* Sr₂ZrSnO₆ (010) (space group No. 14), 8.7 Å film: r2SCAN+D3(BJ)-ATM valence band maximum below the vacuum level 6.16 eV
* Zr₃Te₂ (space group No. 139), substitutional bromine on the tellurium site, 1 in 10: DFT (r2SCAN) density of states within about 0.4 eV of the Fermi energy 0.558 states/eV per atom
* zinc blende ZnPo, neutral interstitial fluorine, 32-atom cell: DFT (r2SCAN) greatest distance moved by any host atom 0.432 Å
* VNi6In (space group P4/mmm): MACE-MPA-0 (machine-learned potential) V/N 12.1 Å^3/atom
* Mn5Si3-type Ti₅Si₃, substitutional tungsten on the titanium site (8-fold site), 1 in 20: LAK density of states within about 0.4 eV of the Fermi energy 0.632 states/eV per atom
* Ba₅SnS₆ (space group No. 12): DFT (PBEsol) (remark: doubtful) hole effective mass m_h* harmonically averaged over directions 1.696 m0
* MgGeN₂ (010) (space group No. 14), 9.8 Å film: DFT-LDA calculated E_g 2.17 eV [measured: MgGeN2 (Pna21): band gap = 4.28 eV (film, optical transmittance)]
* Ti₂Bi (space group No. 139), substitutional lead on the bismuth site, 1 in 10: DFT-LDA density of states within about 0.4 eV of the Fermi energy 1.327 states/eV per atom
* Mg2CdSe2Te (space group Cmc21): hybrid DFT (HSE06) cell length a 13.13 Å, b lattice parameter 7.535 Å, c 7.089 Å, D_calc 4.228 g/cc, mean NN distance 2.629 Å, shortest nearest-neighbor distance 2.576 Å
* Y₃IrAg₂ (101̄0) (space group No. 164), 12.8 Å film: vdW-DF3-opt2 density of states within about 0.2 eV of the Fermi energy 0.753 states/eV per atom
* Ta₈Au (001) (space group No. 139), 5.1 Å film: hybrid DFT (HSE06) workfunction 3.71 eV
* Fr₂WBr₆ (space group No. 225): DFT (PBEsol) bulk modulus K 12 GPa